Simulation summary

DFT (PBE) run on Sr2ZrNbO6 (C2/m) finished: average distance from the Nb site to its 6 nearest neighbors = 2.032 Å
PET-OMat-S (machine-learned potential) run on Sr2H3I (P-3m1), +1% uniaxial strain along [1-100] finished: strain-induced change in total energy = 0.107 meV atom⁻¹, σ (uniaxial, tension positive) = 0.201 GPa
PET-OMAD-S (machine-learned potential) run on KLaTiNbO6 (F-43m) finished: volume per atom = 12.4 A^3/atom
PET-OMat-S (machine-learned potential) run on CrFeCo4Ge2 (R-3m) finished: volume per atom = 11.9 A^3/atom
PBE+D3(BJ) run on WSeS (P-3m1) finished: directional harmonic mean hole mass ⟨1/m_h*⟩⁻¹ = 0.716 mₑ
DFT (PBEsol) run on Pb2TiHfO6 (P4/mmm), under an applied pressure of 2 GPa finished: directional harmonic mean hole mass ⟨1/m_h*⟩⁻¹ = 0.417 mₑ
PET-OMAD-S (machine-learned potential) run on A-La2O3, (0001) plane strained biaxially by +0.8% (remark: doubtful: it relaxed to a cell whose proportions differ from the given one's by over 8%) finished: volume per atom = 16.0 A^3/atom; vs experiment: unstrained La2O3 (Ia-3): volume 18.62 Å³/atom (diffraction)
r2SCAN meta-GGA run on B20 NiSi finished: formation energy from the elements = -0.37 eV per atom; vs experiment: NiSi (Pnma): formation enthalpy -20.5 kcal/mol, or -0.444 eV/atom (298 K, listed as formation energy)